First-principles data

| compound | symmetry | case | theory | remark | result | observed |
|---|---|---|---|---|---|---|
| LaScO3 | P3m1 | - | HSE06 | - | calculated band gap 5.20 eV | LaScO3 (Pnma): band gap = 6.0 eV (onset of optical conductivity) |
| BiInO2Se | I4mm | - | PBE | doubtful: it includes the strain energy of another functional's geometry | heat of formation -0.91 eV/atom | - |
| WMoO6 | P4/mmm | - | r2SCAN+rVV10 | - | calculated band gap 0.18 eV | - |
| Al2NP | R3m | +2.4% biaxial strain in the (0001) plane | PET-OMat-S+D3(BJ) (machine-learned potential) | - | volume per atom 15.3 Å^3/atom | - |
| Sr2ZrTiO6 | P4/mmm | P4/mmm-type order, 33% pairs of dissimilar atoms | r2SCAN | - | calculated band gap 2.23 eV | - |
| Cu3ZnO4 | Imm2 | - | MACE-MPA-0 (machine-learned potential) | without LO-TO splitting | ω_max(Γ) 460 1/cm | - |
| L12 Fe3Al | - | spin polarization neglected | AM05 | doubtful: it includes the strain energy of another functional's geometry | relative energy vs. the run started from ferromagnetic order 312.9 meV per Fe atom | - |
| InGa3N2As2 | Amm2 | - | PET-OMat-S (machine-learned potential) | without LO-TO splitting | ω_max(Γ) 458 1/cm | - |
| La4InSnSi4 | P4/m | at 6 GPa | PBE | - | volume per atom 23.4 Å^3/atom | - |
| ordered Hf0.8Ti0.2Se2 | - | nanosheet | LAK | - | ionization potential (IP) 5.86 eV | - |
| ordered Al0.625Ga0.375N | P-4 | (100) biaxial strain, ε∥ = -3.6%, ε⊥ = 0 | PBE | - | strain energy 40.39 meV atom⁻¹; mean in-plane stress (negative in compression) -17.35 GPa | - |
| EuMg2Bi2 | P-3m1 | - | PBEsol | - | volume per atom 30.1 Å^3/atom | volume = 30.90 Å³/atom (173 K, diffraction) |
| Cs2TaNbO6 | Pmm2 | - | PBEsol | - | lowest zone-centre optic mode frequency (negative when imaginary) 62.77 1/cm; mean high-frequency relative permittivity 4.136; direction-averaged n(0) 2.034 | - |
| InGa2P2As | P3m1 | at 6 GPa | r2SCAN | - | calculated band gap 0.95 eV | - |
| ordered AlP0.5Sb0.5 | R3m | at 2 GPa | PBE | - | volume per atom 24.6 Å^3/atom | - |
| NaFeSn2O6 | C2/c | -1.6% biaxial strain in the (001) plane | LAK | not the ground state | maximum spin magnetic moment on a single atom 4.157 μ_B | - |
| ordered SnS1.25Se0.75 | Pm | Pm-type order, 54% pairs of dissimilar atoms | r2SCAN+D3(BJ) | - | heat of formation -0.52 eV/atom | - |
| BaSnF6 | R-3 | - | PBE | - | mean NN distance 2.078 angstrom; unit-cell edge length c 15.95 angstrom; mean bond length between the Ba site and its 6 nearest neighbours 2.597 angstrom | - |
| Mo3Mn3IrPt | Pm | - | LDA | - | density of states within about 0.2 eV of the Fermi energy 1.173 states/eV per atom | - |
| ordered Ga0.5Al0.5P | P3m1 | - | PBEsol | - | volume per atom 20.3 Å^3/atom | - |
| cubic MoC | Fm-3m | - | PBE | - | heat of formation 0.09 eV/atom | MoC (phase not stated): formation enthalpy = -0.0434 eV/atom (298 K) |
| hexagonal diamond Si | P63/mmc | - | r2SCAN+rVV10 | - | calculated lowest direct band-gap energy E_dir 1.381 eV | Si (Fd-3m): smallest direct gap = 3.4 eV (298 K, at Γ) |
| BaFeVF7 | C2 | - | PBE+U | - | maximum spin magnetic moment on a single atom 3.780 μ_B | - |
| β-NiAs2 | - | - | PBE | - | volume per atom 16.7 Å^3/atom | volume = 16.29 Å³/atom (diffraction) |
| B2NP | Cm | (001) plane strained biaxially by +1.5% | GFN1-xTB (tight binding) | - | volume per atom 9.1 Å^3/atom | - |
| PbZnSSe | Amm2 | - | rev-vdW-DF2 | - | heat of formation -0.39 eV/atom | - |
| Y2CdZrO6 | P21/c | - | HSE06@PBE | - | calculated lowest direct band-gap energy E_dir 3.450 eV | - |
| CuMn2S4 | Fd-3m | at 1.5 GPa | SevenNet-0 (machine-learned potential) | - | volume per atom 16.3 Å^3/atom | - |
| V6GaGe | Pm-3 | - | PBEsol | - | density of states within about 0.2 eV of the Fermi energy 1.621 states/eV per atom; spin polarisation in the vicinity of the Fermi level -10.04 %; maximum spin magnetic moment on a single atom 0.168 μ_B | - |
| B4N3Sb | Imm2 | - | LDA | - | density of states within about 0.2 eV of the Fermi energy 0.276 states/eV per atom | - |
| wurtzite AlN | P6_3mc | (0001) plane strained biaxially by +1% | PBEsol | - | mean high-frequency relative permittivity 4.593 | unstrained AlN (P63mc): electronic permittivity = 4.6 |
| TiPdSi2 | Pmn2_1 | +3% uniaxial deformation along [100], cell otherwise fixed | PBE | - | density of states within about 0.2 eV of the Fermi energy 0.470 states/eV per atom; strain energy 8.848 meV atom⁻¹; tension-positive uniaxial stress 6.267 GPa | - |